DFT results

A two-dimensional crystal of ordered In0.5Ga0.5Se in Cm (2 layers) was studied in HSE06@PBE, where its calculated lowest direct band-gap energy E_dir equals 2.370 eV.
The (11-20) surface plane of Al1 As3 Ga2 in P3m1 (4.0 Å film) was studied in WC (remark: doubtful: it includes the strain energy of another functional's geometry), where its surface energy equals 0.6 J/m2.
The (111) surface plane of cubic SrCl2 (16.0 Å film) was studied in PBEsol, where its calculated VBM–CBM gap equals 5.2 eV. When bulk SrCl2 (Fm-3m) is measured, the band gap is 7.5 eV.
Within PBEsol, the V_Ge⁰ defect in Ge1 Ni1 Pd1 Si1 in P2_1/m (32-atom cell, from the pure elements) is found to have a defect formation enthalpy ΔH_f of 1.7 eV.
Within PBE+D4, the (0001) surface plane of low quartz (SiO2) (7.3 Å film) is found to have an electron affinity of 4.8 eV. In experiments on SiO2 (amorphous), the electron affinity is 0.9 eV (298 K).
A (100)-cut slab of Mo3 Nb2 (about 13 Å thick ({211} on the underlying cubic axes), with Re for the outermost Mo) was studied in PBE, where its average distance from each atom to its closest neighbor equals 2.629 Å, its out-of-plane distance between the outermost atoms equals 11.30 Å and its nearest-neighbor distance between a substituted site and the rest of the film equals 2.498 Å.
The (001) surface of PtS2 in Pnnm (9.2 Å film) was studied in PBEsol, where its near-Fermi-level density of states (DOS, window half-width ≈ 0.2 eV) equals 0.513 states/eV per atom.
Within r²SCAN, the (10-10) surface of wurtzite AlN in P63mc (10.8 Å film) is found to have an ionization potential (IP) of 5.8 eV. As measured, AlN (P63mc) has an ionisation energy of 9.5 eV (air-exposed epitaxial film, unchanged after sputter and anneal, synchrotron ARUPS).
Within PBE+D3(BJ), ordered MoS1.5Te0.5 in P3m1 is found to have a calculated maximum gap around the Fermi energy of 0.307 eV and a calculated occupied-unoccupied gap of 0.307 eV.
The (10-11) surface plane of Co1 Fe4 in R-3m (8.3 Å film) was studied in PBE (remark: doubtful), where its near-Fermi-level density of states (DOS, window half-width ≈ 0.2 eV) equals 2.103 states/eV per atom.
Within r²SCAN, O1 Te1 Zr1 in P2_13 is found to have a calculated VBM–CBM gap of 1.5 eV.
Within r²SCAN, Ag1 Cs1 F6 Ga1 K1 in F-43m (remark: doubtful: it includes the strain energy of another functional's geometry) is found to have an E_f of -2.7 eV per atom.
Within r²SCAN, Sr2Pd3AuGe4 in C222 is found to have a volumetric mass density of 8.050 g/cm^3, an average distance from each atom to its closest neighbor of 2.697 Å, a lattice constant a of 6.281 Å, a b lattice parameter of 10.27 Å, a cell parameter along the c axis of 6.281 Å and an average distance from Pd to its 4 nearest neighbors of 2.538 Å.
Within PBE, Au3 Pt5 in I4/mmm (remark: doubtful) is found to have a ΔE_mix vs. Fm-3m Pt and Fm-3m Au of 57.12 meV/atom.
Within LDA, S1 Se5 Sn3 in Cm is found to have an average electron effective mass of 0.31 m0.
Within r²SCAN, the V_Ge⁰ defect (site 2 of 2) in ordered Ge0.375Si0.625 in Amm2 (32-atom cell) is found to have a calculated occupied-unoccupied gap of 0.000 eV.
Within PBEsol, HfTiAg in I4mm is found to have a lattice constant a of 3.070 Å, a cell parameter along the c axis of 11.58 Å, a volumetric mass density of 10.17 g/cm^3, an average distance from each atom to its closest neighbor of 2.846 Å and a shortest interatomic distance of 2.822 Å.
ordered In0.25Ga0.5Al0.25P in C2 was studied in revPBE+D3(BJ) (remark: doubtful: it includes the strain energy of another functional's geometry), where its E_f equals -0.3 eV per atom.
Within PBEsol, zinc-blende InP in F-43m is found to have a volume per atom of 25 Å³ per atom. In experiments on InP (F-43m), the volume is 25.41 Å³/atom (diffraction).
In1 N4 Sc2 Y1 in I-4m2 was studied in PBEsol, where its lattice constant a equals 4.626 Å, its cell parameter along the c axis equals 9.235 Å, its volumetric mass density equals 5.876 g/cm^3, its average distance from each atom to its closest neighbor equals 2.237 Å and its shortest interatomic distance equals 2.194 Å.
The W_i⁰ defect in ordered W0.5Mo0.5S2 in P-6m2 (24-atom cell) was studied in GFN1-xTB (tight binding), where its calculated occupied-unoccupied gap equals 0.000 eV.
Within MACE-MPA-0 (machine-learned potential), In2 N5 Sc2 Y1 in I4mm is found to have an E_f of -1.0 eV per atom.
Within PBE+D4, the (110) surface of rock-salt BaO in Fm-3m (9.9 Å film) is found to have an electron affinity of 1.3 eV. As measured, BaO (Fm-3m) has an electron affinity of 1 eV (single crystal, approximate value, optical).
Within PET-OMat-S (machine-learned potential), the V_Hf⁰ defect (next to 6 S) in Hf2 S3 Se3 Zr1 in P3m1 (36-atom cell, from the pure elements) (remark: doubtful: it includes the strain energy of another functional's geometry) is found to have a defect formation enthalpy ΔH_f of 8.8 eV.